Simulation summary

| compound | space group | case | measured | theory | remark | maximum zone-center phonon frequency (no LO-TO splitting) [cm⁻¹] |
|---|---|---|---|---|---|---|
| RuMo₃N₄ | P6̄m2 | - | - | MACE-MPA-0 (machine-learned potential) | without LO-TO splitting | 588 |
| thiogallate-type cadmium aluminum sulfide | - | - | highest zone-centre phonon 446.9 cm⁻¹ (single crystal, Raman scattering at room temperature) | DFT (PBEsol) | without LO-TO splitting | 446 |
| galena (PbS) | Fm-3m | - | highest zone-centre phonon 65.04 cm⁻¹ (300 K, zone-centre TO phonon) | DFT (PBEsol) | without LO-TO splitting | 70 |
| Al3PSb2 | I-4m2 | +1.12% shear strain between [001] and [100] | - | DFT (PBEsol) | without LO-TO splitting | 380 |